Computed values

Formula; Symmetry; Case; Functional; Remark; Result; experiment
Sc4SiSe3; Cmmm, no. 65; -; LDA; -; electronic DOS in a window of about ±0.2 eV centered on the Fermi energy 0.451 states/eV per atom; -
epsilon-Fe; -; +3.6% shear deformation between [11-20] and [1-100]; WC; -; "electronic DOS in a window of about ±0.2 eV centered on the Fermi energy 1.181 states/eV per atom; Fermi velocity averaged over the Fermi surface 3.674 10⁵ m/s; strain-induced change in total energy 8.254 meV per atom; shear stress σ_s 7.340 GPa"; -
HfZr; P-6m2, no. 187; (0001) biaxial strain, ε = +3%; SevenNet-l3i5 (machine-learned potential); -; cell volume per atom 24 A^3/atom; -
gamma-TiCu; P4/nmm; +1.5% shear strain between [001] and [100]; PBEsol+D3(BJ)-ATM; -; "electronic DOS in a window of about ±0.2 eV centered on the Fermi energy 0.580 states/eV per atom; Fermi velocity averaged over the Fermi surface 4.033 10⁵ m/s; strain-induced change in total energy 1.015 meV per atom; shear stress σ_s 1.617 GPa"; -
TiPt3Au2; Cmmm, no. 65; -; WC; -; electronic DOS in a window of about ±0.2 eV centered on the Fermi energy 0.495 states/eV per atom; -
RhSeSO8; Cm; -; SCAN+rVV10; -; "reflectance (589 nm) 11.73 %; refractive index at 589 nm 2.031; imaginary part of the refractive index at 589 nm 0.125; refractive index at 193 nm 1.510; imaginary part of the refractive index at 193 nm 0.738"; -
Ag2PdAu9; C2/m; -; PBEsol; doubtful: the k-mesh, or the interpolation on it, may be too coarse; "lattice constant a 14.08 Å; lattice constant b 5.687 Å"; -
Pd4Si; P4/nmm, no. 129; -; MACE-MPA-0 (machine-learned potential); -; "single-crystal elastic constant C44 50.98 GPa; Poisson's ratio (Hill) 0.339; longitudinal sound velocity v_l (polycrystalline) 4.843 km/s; v_t (polycrystal) 2.392 km/s; Debye temperature from elastic wave velocities 320.6 K"; Pd4Si (amorphous): Poisson's ratio = 0.41
Ir4Cu5Al3; P3m1; -; HSE06; -; calculated bandgap energy 0.0 eV; -
Ag3AsO4; R3c; -; PBEsol+D3(BJ); doubtful: the gap is so narrow that the bands may be crossed or inverted; calculated direct gap E_g,dir 0.170 eV; Ag3AsO4 (P-43n): optical gap = 1.55 eV (from a Tauc plot for direct transitions, at an unstated temperature, by diffuse reflectance, on a powder)
LaCoGe; P4/nmm; -0.75% biaxial strain in the (001) plane; PBEsol; -; magnetic moment per atom 0.1 μ_B/atom; -
Sb2Se2Te; R-3m; at 0.5 GPa; MACE-MPA-0+D3(BJ) (machine-learned potential); -; cell volume per atom 28 A^3/atom; Sb2Se2Te (R3m) at ambient pressure: volume = 28.79 Å³/atom (diffraction)
α-Bi2SeO5; -; -; r²SCAN+rVV10; -; calculated direct gap E_g,dir 3.322 eV; -
ScNiC2; Amm2; -; MACE-MPA-0 (machine-learned potential); -; lowest optical phonon frequency at Γ (imaginary shown as negative) 168.0 cm-1; -
α-SnSe; Pnma, no. 62; +2.25% shear deformation between [100] and [001]; SG4; -; electron effective mass m* 0.18 m0; -
Cs3Rb2CuSbAs; R3m, no. 160; -; evGW@r²SCAN; -; calculated bandgap energy 2.0 eV; -
Hg3Zn3Se4Te2; P3m1; -4.5% uniaxial strain along [0001]; r²SCAN; -; "strain-induced change in total energy 13.00 meV per atom; σ_uniaxial (tensile > 0) -3.150 GPa"; -
ZrPt5Ag2; I4/mmm; -; HSE06; -; bulk modulus B 185 GPa; -
Pd2Ge2TeSe; P21, no. 4; -; HSE06; -; calculated bandgap energy 0.0 eV; -
Ca2RhO4; I4/mmm, no. 139; -; r²SCAN; -; magnetic moment per atom 0.1 μ_B/atom; -
Y2Fe3CoGe4; C222, no. 21; -; MACE-MPA-0 (machine-learned potential); without LO-TO splitting; top zone-centre optical mode 259 cm-1; -
PtS2O8; C2/m, no. 12; -; TASK; -; median photon energy of the optical transitions 6.959 eV; -
Zr2RuNiBi2; I-42d, no. 122; -; PBEsol; -; "G_Hill 59.91 GPa; polycrystalline Young's modulus (Hill) 155.8 GPa; single-crystal elastic constant C11 223.1 GPa; single-crystal elastic constant C12 83.59 GPa; single-crystal elastic constant C13 83.43 GPa"; -
AlS2; P-1, no. 2; lattice parameters set to GaS2 values; rev-vdW-DF2; -; "G_Hill 14.97 GPa; polycrystalline Young's modulus (Hill) 36.89 GPa; Poisson's ratio (Hill) 0.233"; -